Compound & Space group & Case & Theory & Remark & Result & observed \\
\hline
YIn$_2$As$_3$ & I4/mmm, no. 139 & - & SevenNet-l3i5 (machine-learned potential) & - & elastic stiffness c44 9.92 GPa; VRH Poisson's ratio 0.352; polycrystalline longitudinal sound velocity 3.718 km/s; transverse acoustic velocity v$_T$ in polycrystalline form 1.778 km/s; θ$_D$ from the mean sound velocity 205.3 K & - \\
WV$_3$O$_8$ & P2/m, no. 10 & [010]–[001] shear strain: +3.6% & SCAN & - & theoretical bandgap energy 0.00 eV & - \\
perovskite magnesium metagermanate & Pnma, no. 62 & - & RS-DDH & - & theoretical minimum direct band gap 5.733 eV & MgGeO3 (Pbca): optical gap 5.68 eV (polycrystal, 295 K, diffuse reflectance) \\
Sb2Ga2SSe5 & P-3m1 & +0.5% uniaxial strain along [11-20] & HSE12s & - & theoretical bandgap energy 0.00 eV & - \\
Ca2CoZn2 & Immm & on the lattice of Ca2PdZn2 & DFT-r2SCAN & - & N(E) within ~0.2 eV of E$_F$ 0.580 states/eV per atom; degree of spin polarisation around E$_F$ -10.14 %; maximum local spin moment 1.595 μB & - \\
AgSnBi & P$\bar{4}$3m, no. 215 & - & DFT-PBEsol & - & formation energy 0.04 eV per atom & - \\
TiCu$_6$Al & Pmm2, no. 25 & - & EAM (force field) & doubtful: it relaxed to a cell whose proportions differ from the given one's by over 8% & VRH shear modulus G 27.60 GPa; VRH Young's modulus 75.08 GPa; VRH Poisson's ratio 0.360; polycrystalline longitudinal sound velocity 4.232 km/s; transverse acoustic velocity v$_T$ in polycrystalline form 1.978 km/s; θ$_D$ from the mean sound velocity 279.0 K & - \\
europium & P6$_3$/mmc, no. 194 & - & PBEsol+U+SOC & - & theoretical bandgap energy 0.00 eV & Eu (phase not stated): band gap 0 eV (metallic, no gap) \\
Au$_5$NiBi & P4/mmm, no. 123 & - & PET-OMat-S (machine-learned potential) & - & bulk elastic modulus 99 GPa & - \\
Ca$_3$SnO$_5$ & I4/mcm, no. 140 & - & SevenNet-0 (machine-learned potential) & - & formation energy -2.34 eV per atom & - \\
tungsten(VI) oxide & R$\bar{3}$c, no. 167 & - & DFT-r2SCAN & - & formation energy -2.28 eV per atom & WO3 (P21/c): formation enthalpy -842.9 kJ/mol \\
anti-ReO3 copper(I) nitride & - & [001]–[110] shear strain: +3.6% & DFT (LDA) & - & energy relative to the unstrained structure 1.000 meV per atom; shearing stress 0.689 GPa & - \\
K$_3$NaNb$_4$O$_{12}$ & Im$\bar{3}$m, no. 229 & under biaxial strain of -1.2% in the (111) plane & DFT-HSE06 & - & theoretical minimum direct band gap 2.890 eV & - \\
CrBiSe$_2$ & R$\bar{3}$m, no. 166 & with the lattice vectors of CrBiS$_2$ & HISS & - & maximum local spin moment 3.007 μB & - \\
Ti5Ga2N3 & R-3m & - & DFT-PBEsol & - & N(E) within ~0.2 eV of E$_F$ 0.512 states/eV per atom & - \\
Ba$_2$Al$_2$O$_5$ & P4/mmm, no. 123 & - & DFT-PBEsol & - & electron band mass 0.63 m₀ & - \\